purple plague (AuAl2) (space group Fm-3m) was studied in SevenNet-0 (machine-learned potential), where its polycrystalline P-wave velocity equals 4.188 km s⁻¹, its speed of sound (shear waves, polycrystal) equals 1.554 km s⁻¹ and its Debye temperature from elastic constants equals 198.3 K. Measurements on it find a Debye temperature of 192 K (from 197Au recoil-free fraction, Mössbauer recoil-free fraction). Within r2SCAN, cubic germanium monotelluride is found to have a mean atomic volume of 26.5 Å³ per atom. In the lab, it shows a volume of 27.27 Å³/atom (diffraction).